Computed values

At the r2SCAN+rVV10 level, Ga3GeAs4 in I-42m, No. 121 shows a formation energy of -0.23 eV/atom.
At the r²SCAN level, the (101) surface plane of YCu9Sn2 in P4/mbm, No. 127 shows a surface energy of 1.38 J/m2.
According to r²SCAN, RbAsO2 in Pbcm has a formation energy of -1.64 eV/atom.
At the PBEsol level, SrNi4As2 in R-3m, No. 166 shows a density of 7.38 g/cm³, an energy above competing phases of 26 meV/atom and a states at Fermi level of 0.66 per eV per atom.
According to r²SCAN, Sr6Ru3O14 in P3 has a bulk modulus of 55 GPa.
According to r²SCAN, YZrFe4 in F-43m, No. 216 has a magnetic moment of 1.16 μB/atom.
As measured, YVO4 (I41/amd) has a density of 4.22 g/cm³ (298 K). At the r²SCAN level, scheelite-type yttrium orthovanadate shows a density of 4.78 g/cm³, an energy above competing phases of 24 meV/atom and a cohesive energy of 6.63 eV/atom.
At the r²SCAN level, TiO2-II in Pbcn shows a free energy of adsorbed OH of 2.16 eV, an overpotential of oxygen evolution of 1.12 V, a free energy of the step from OH to O of 2.35 eV and a distance from 1.6 eV of the free energy of the step from OH to O of 0.75 eV.
At the HSEsol level, AgZn2O(BO3) in P2_1/c, No. 14 shows a formation energy of -1.57 eV/atom.
According to r2SCAN+U+rVV10, TlFeMo2O8 in P-3, No. 147 has a density of 5.07 g/cm³ and an energy above competing phases of 26 meV/atom.
At the r²SCAN level, C14 Laves phase NbFe2 shows a shear modulus of 94 GPa and a Young's modulus of 238 GPa.
At the r²SCAN level, FeSiB in Cmcm, No. 63 (elements: metals) shows an energy of the cheapest swap of two unlike atoms of 0.79 eV.
According to r2SCAN+rVV10, Ca3Hg in Pnma, No. 62 has a shear modulus of 11 GPa and a Young's modulus of 29 GPa.
According to r²SCAN, the (201) surface of Y3Ge2 in P4/mbm has a work function of 3.60 eV.
At the HSE06 level, Sr2GaSbO6 in C2/m, No. 12 shows a calculated least direct gap of 3.31 eV.
At the r2SCAN+U level, HfTi2O6 in C2/m, No. 12 shows a volume of 11.5 Å³/atom.
In the lab, BaZrN2 (P4/nmm) shows a band gap of 1.97 eV (polycrystal, optical absorption edge). According to r2SCANh, BaZrN2 in P4/nmm has a calculated band gap of 2.10 eV.
At the r²SCAN level, MgZn4Te5 in P3m1, No. 156 shows a volume of 29.6 Å³/atom.
According to r2SCAN+rVV10, the point defect As_i in Ga2SiTe in I-42d, No. 122 (remark: with the framework broken) has a binding energy of one added As atom of -2.57 eV.
At the r2SCAN+U+rVV10 level, Gd2NiO4 in I4/mmm, No. 139 shows a bulk modulus of 175 GPa.
At the G0W0@r2SCAN (with r2SCAN's spin-orbit coupling added) level, HfSeS in P3m1, No. 156 shows a calculated least direct gap by G0W0 with spin-orbit coupling of 2.58 eV and a calculated excess of the least direct gap over the band gap by G0W0 with spin-orbit coupling of 0.92 eV.
At the r²SCAN level, the (111) surface plane of HfZr4TiSi4 in P4/m, No. 83 shows a surface energy of 2.11 J/m2.
At the r2SCAN+rVV10 level, Hg2InBr in Cmcm, No. 63 shows a shear modulus of 5 GPa and a Young's modulus of 15 GPa.
In the lab, Bi2Te2Se (R-3m) shows a band gap of 0.3 eV (kawazulite, rhombohedral tetradymite-type, single crystal, 295 K, infrared reflectance with Kramers-Kronig analysis). According to HSE06, tetradymite-type Bi2Te2Se has a calculated band gap of 0.50 eV.